Crystal; Space group; System; Method; Result; expt.
B2 NiMn; -; -1.5% uniaxial strain along [111]; DFT (PBEsol); "a 2.867 Å; ρ 8.013 g cm⁻³; average distance from each atom to its closest neighbor 2.452 Å; shortest Ni–neighbor distance in the first coordination shell 2.452 Å; maximum distance from Ni to its first-shell neighbors 2.493 Å; strain averaged over the two transverse directions 0.332 %"; unstrained NiMn (Pm-3m): a = 2.98 Å (diffraction)
platinum (Pt); -; -; DFT (r2SCAN); average volume per atom 15 Å³ per atom; volume = 15.09 Å³/atom (diffraction)
ordered GaTe0.5Se0.5; P3m1, no. 156; +1.6% biaxial strain in the (0001) plane, other dimensions held; GW (G0W0@PBE); theoretical bandgap energy 0.7 eV; GaTe0.5Se0.5 (alloy, monoclinic, C2/m): band gap = 1.8 eV (nanostructure, photoluminescence)
Co5Pd3; C2/m, no. 12; -4.5% uniaxial strain along [010], other dimensions held; DFT (PBEsol); "mean density of states in a window of roughly ±0.2 eV centred on EF 0.979 states/eV per atom; spin polarisation near the Fermi level -71.19 %; maximum local spin moment 1.814 Bohr magnetons; tension-positive uniaxial stress -22.07 GPa"; -